{"compound": "PbSi5Sn2", "space_group": "P-42m", "system": "uniaxial [001] strain of -2.25%", "method": "r2SCAN", "remark": "without LO-TO splitting", "highest optical phonon frequency at Γ [cm⁻¹]": 428}
{"compound": "D022 Ni3W", "method": "SevenNet-l3i5 (machine-learned potential)", "isotropic shear modulus μ (Hill approximation) [GPa]": 75.98, "Young's modulus (Voigt–Reuss–Hill average) [GPa]": 207.4, "elastic modulus C11 [GPa]": 302.9, "elastic modulus C12 [GPa]": 252.3, "elastic modulus C13 [GPa]": 212.4, "elastic modulus C33 [GPa]": 336.4}
{"compound": "AlBeSe4Tl", "space_group": "I-4", "method": "BEEF-vdW", "CBM effective mass [m_e]": 0.14}
{"compound": "cotunnite (lead(II) chloride)", "system": "at 8 GPa", "method": "r2SCAN", "isotropic shear modulus μ (Hill approximation) [GPa]": 20.60, "Young's modulus (Voigt–Reuss–Hill average) [GPa]": 56.62, "ν_H": 0.374, "isotropic aggregate V_P [km/s]": 3.876, "aggregate shear-wave velocity V_S [km/s]": 1.738, "lab value": "PbCl2 (orthorhombic, Pnma) at ambient pressure: shear modulus = 10.24 GPa (298 K, Hill average of single-crystal constants, Brillouin scattering elastic constants), Poisson's ratio = 0.342 (single crystal, 298 K, isotropic Hill average from single-crystal elastic constants, Brillouin scattering), longitudinal speed of sound = 2.698 km/s (298 K, isotropic Hill average from single-crystal constants, Brillouin scattering elastic constants), transverse speed of sound = 1.323 km/s (298 K, isotropic Hill average from single-crystal constants, Brillouin scattering elastic constants)"}
{"compound": "silicon (Si)", "space_group": "Ia-3", "system": "(110) plane strained biaxially by +1.5%", "method": "SCC-DFTB (tight binding)", "volume [Å3/atom]": 18.9, "lab value": "unstrained Si (Ia-3): volume = 18.26 Å³/atom (diffraction)"}
{"compound": "CsRbLi2S2", "space_group": "P4mm", "method": "HSE06", "lowest zone-center optical phonon frequency (negative if imaginary) [cm⁻¹]": 63.63}
{"compound": "Cd3Se3TeZn", "space_group": "Cm", "system": "uniaxial [100] strain of -0.75%", "method": "GLLB-SC", "calculated band gap [eV]": 1.12}
{"compound": "Nb2FeZn3", "space_group": "R-3m", "method": "PBEsol+DMFT", "highest long-lived on-site d-electron moment in the paramagnetic (PM) phase [Bohr magnetons]": 1.161, "maximum instantaneous local moment of a d shell [Bohr magnetons]": 2.049, "effective mass enhancement": 1.815}